Calculated properties

Mo3TiSe3Te5 [P3m1], +1.5% biaxial strain in the (0001) plane / rev-vdW-DF2 / lattice constant a: 3.540 Å / lattice constant c: 26.83 Å / density: 6.904 g/cm³ / mean distance to the nearest neighbour: 2.657 Å / shortest distance from Mo to its first shell of neighbours: 2.578 Å / longest distance from Mo to its first shell of neighbours: 2.748 Å
HfZrSi2O8 [I-4m2], at 10 GPa / GLLB-SC / calculated band gap: 8.58 eV
inverse perovskite PbBa3O [Pm-3m] / RPBE / volume: 35.3 Å³ per atom [measured: volume 32.54 Å³/atom (diffraction)]
GeC5 [P3m1], +1.2% biaxial strain in the (0001) plane / GFN1-xTB (tight binding) / volume: 7.7 Å³ per atom
Ti2ZrHfSi8 [Amm2], -1% biaxial strain in the (001) plane / PET-OMat-S (machine-learned potential) / energy relative to the unstrained cell: 2.761 meV/atom / mean in-plane stress, positive in tension: -2.883 GPa
OsZrSr2O6 [P4/mmm] / DFT (PBE) (remark: doubtful: it includes the strain energy of another functional's geometry) / energy of formation: -2.45 eV per atom
AgLi5O2S [P4/mmm] / DFT (PBEsol) / hole mass (harmonic mean over directions): 1.121 m_e / shear modulus (Hill average): 24.58 GPa / Young's modulus (Hill average): 64.49 GPa / elastic constant C11: 105.0 GPa / elastic constant C12: 12.42 GPa
AlBa3As3 [Cmce], +2.25% shear strain between [010] and [001] / DFT (PBE) / mean electron mass: 0.67 electron masses
Mg4CdS5 [R3m] / DFT (PBEsol) / density: 2.671 g/cm³ / mean distance to the nearest neighbour: 2.453 Å / lattice constant a: 4.029 Å / lattice constant c: 49.07 Å / mean distance from the Mg site to its 4 nearest neighbours: 2.452 Å
Sc2YLaO6 [R32] / DFT (PBE) / calculated smallest direct gap: 3.941 eV
V3Ti2HfN6 [C2/m], +2% uniaxial strain along [001], other dimensions held / r2SCAN meta-GGA / mean distance to the nearest neighbour: 2.078 Å / shortest distance from Ti to its first shell of neighbours: 2.087 Å / longest distance from Ti to its first shell of neighbours: 2.199 Å
AlGaNSb [R3m] / DFT (PBEsol) (remark: doubtful) / density of states within about 0.2 eV of the Fermi level: 0.346 states/eV per atom
Ta3TiC4 [Pmmm] / optB88-vdW (remark: doubtful: the k-mesh, or the interpolation on it, may be too coarse) / density of states at the Fermi level: 0.358 states/eV per atom
BiCuSCl2 [Cmcm], -1% uniaxial strain along [100] / PET-OMat-S+D3(BJ) (machine-learned potential) / energy relative to the unstrained cell: 0.294 meV/atom / uniaxial stress, positive in tension: -0.422 GPa
GeCSi2O8 [C2] / revPBE / mean electron mass: 0.70 electron masses
rutile hafnia / r2SCAN meta-GGA (remark: without LO-TO splitting) / top optical phonon: 813 cm⁻¹ [measured: HfO2 (P21/c): highest zone-centre phonon 773 cm⁻¹ (Raman scattering)]
Nb3CS2 [P-3m1], at 3 GPa / DFT (PBE) / calculated band gap: 0.00 eV
lead metagermanate [Cm], +1% uniaxial strain along [100] / DFT (PBE) (remark: doubtful: it relaxed to a cell whose proportions differ from the given one's by over 8%) / energy relative to the unstrained cell: 0.115 meV/atom / uniaxial stress, positive in tension: 0.209 GPa
RuBiO3 [R3c] / CHGNet 0.3.0 (machine-learned potential) (remark: doubtful: it relaxed to a cell whose proportions differ from the given one's by over 8%; without LO-TO splitting) / top optical phonon: 622 cm⁻¹
GeSiO4 [P321] / r2SCAN meta-GGA / volume: 16.7 Å³ per atom
GeSi2N4 [Pm], -0.8% biaxial strain in the (100) plane / DFT (PBE) (remark: doubtful) / hole mass (harmonic mean over directions): 1.279 m_e
MnCoLiO3 [P-1] / r2SCAN meta-GGA / largest spin moment on one atom: 3.660 μB
Al3CuNiIr [Cmcm] / DFT-LDA (remark: doubtful: it includes the strain energy of another functional's geometry) / energy of formation: -0.44 eV per atom
IrLaRbO4 [I4mm] / MACE-MPA-0 (machine-learned potential) / volume: 14.7 Å³ per atom